Computed values

We ran GGA-PBEsol on Ba1 Mn2 O5 Y1 (P4/mmm) (AFM, alternating (001) planes) and found that its DOS near EF (about ±0.2 eV) is 0.110 states/eV per atom, its maximum local spin moment is 3.681 Bohr magnetons and its energy referenced to the solution from a ferromagnetic initial guess is -169.3 meV per Mn atom. As measured, Ba1 Mn2 O5 Y1 (P4/nmm) has an ordered moment of 2.91 μB (for Mn, powder neutron diffraction).
We ran GGA-PBE on a sheet of In2STe2 and found that its DOS near EF (about ±0.2 eV) is 0.308 states/eV per atom.
When Cr6IrPd (P-6m2) is calculated with GGA-PBE, the DOS near EF (about ±0.2 eV) is 1.438 states/eV per atom.
We ran r²SCAN on half-Heusler ErAuSn and found that its DOS near EF (about ±0.2 eV) is 2.501 states/eV per atom, its mean Fermi speed is 0.399 10⁵ m/s, its DOS spin polarization near EF is -95.64 % and its maximum local spin moment is 2.819 Bohr magnetons.